- LaZn2P2 [I4/mmm, #139], in the unit cell of LaCu2P2: HSE06 (remark: without LO-TO splitting) ω_max(Γ) 315 cm^-1
- PbB2SnO6 [R-3, #148], +1% [0001] uniaxial strain: PBEsol theoretical VBM–CBM gap 3.3 eV
- Sr2LuAgF8 [I4/mmm, #139]: r2SCAN+D3(BJ)-ATM volume 15 Å3/atom
- B2NP [Pmc21, #26]: r2SCAN lowest q = 0 optical phonon frequency ν_opt (minus sign if imaginary) 260.8 cm^-1, average κ_L at room temperature 116.6 W/m·K, mean κ_lat of the monoisotopic crystal at room temperature 125.9 W/m·K
- LiGeF3 [R3m, #160]: HSE06 theoretical VBM–CBM gap 5.9 eV
- SbTeCl [C2/m, #12], in the unit cell of SbSeCl: r2SCAN+D3(BJ) (remark: doubtful: the gap is so narrow that the bands may be crossed or inverted) theoretical minimum direct band gap 1.053 eV
- MgY2ScC [P4/mmm, #123]: LDA (remark: doubtful: it includes the strain energy of another functional's geometry) E_f -0.3 eV per atom
- VZr2Se6 [P-31m, #162]: r2SCAN total magnetic moment per atom 0.1 μB/atom
- ZrVCr4 [F-43m, #216]: HSE03 theoretical VBM–CBM gap 0.0 eV
- InCdVBr6 [P312, #149]: r2SCAN D_calc 4.669 g/cc, mean distance to the closest neighbouring atom 2.671 Å, a 6.918 Å, lattice constant c 6.501 Å, average Cd-site bond length (6 nearest neighbors) 2.769 Å
- PtCu [Pm-3m, #221]: LDA volume 13 Å3/atom
- Ti2Ge [P4/nmm, #129]: r2SCAN-L electronic density of states near the Fermi level (within about 0.2 eV) 0.903 states/eV per atom
- PbZnS2 [Pmn21, #31]: SevenNet-l3i5 (machine-learned potential) lowest q = 0 optical phonon frequency ν_opt (minus sign if imaginary) 28.89 cm^-1
- AlGaSe3 [Cc]: LDA directionally averaged hole effective mass (harmonic mean) 0.422 m_0, formation energy referenced to the I41md phases of Ga2Se3 and Al2Se3 1.731 meV atom⁻¹
- CoPd [P4/mmm, #123]: optB88-vdW volume 13 Å3/atom
- GaAl2P3 [I-4m2, #119], -1% isotropic strain within the (001) plane: PBEsol+D3(BJ) elastic strain energy 1.685 meV atom⁻¹, average in-plane normal stress (+ tensile, − compressive) -1.348 GPa
- Zn2ZrO4 [C2/m, #12]: SCAN+rVV10 (remark: doubtful: it includes the strain energy of another functional's geometry) E_f -2.5 eV per atom
- InGaNAs [R3m], -2% biaxial strain in the (0001) plane: r2SCAN theoretical VBM–CBM gap 0.0 eV
- SrMg2P2 [P-3m1, #164], +2.4% [0001] uniaxial strain: PET-MAD-S 1.6+D3(BJ) (machine-learned potential) volume 23 Å3/atom
- Hg2V2O7 [C2/m, #12]: M08-SO theoretical VBM–CBM gap 6.2 eV
- TiTaSb [I4/mmm], +3.6% shear strain between [001] and [110]: r2SCAN lowest q = 0 optical phonon frequency ν_opt (minus sign if imaginary) 98.43 cm^-1
- MnRhPtGa [F-43m, #216]: HSE06 total magnetic moment per atom 1.3 μB/atom
- MnAlGe [I4mm, #107]: BEEF-vdW volume 13 Å3/atom; vs observed: MnAlGe (P4/nmm): volume 15.15 Å³/atom (diffraction)
- AgSn4 [Ccce, #68]: WC volume 26 Å3/atom
- Cs2Mg2CuAgSe4 [C2/m, #12]: PBEsol E_f -0.9 eV per atom
- Sr2CoZnO2Se2 [P3m1, #156], -1.5% [11-20] uniaxial strain: HSE06 (remark: not the ground state) total magnetic moment per atom 0.4 μB/atom
- CaSn2Sb [P4/mmm, #123], -4.5% isotropic strain within the (001) plane: r2SCAN (remark: doubtful) mean Fermi velocity ⟨v_F⟩ 8.722 10⁵ m/s, elastic strain energy 23.99 meV atom⁻¹
- YAgAl [P-6m2, #187]: PET-OMAD-S (machine-learned potential) E_f -0.4 eV per atom
- Sr2PtZnN [P4/mmm]: PBEsol (remark: doubtful; without LO-TO splitting) ω_max(Γ) 786 cm^-1
- TiTaCr4 [F-43m]: revTPSS E_f -0.1 eV per atom
- Mn2NiPt9 [P-3m1], +1.6% biaxial strain in the (0001) plane: r2SCAN theoretical VBM–CBM gap 0.0 eV
- BaAg2Sn [R-3m]: PBEsol E_f -0.3 eV per atom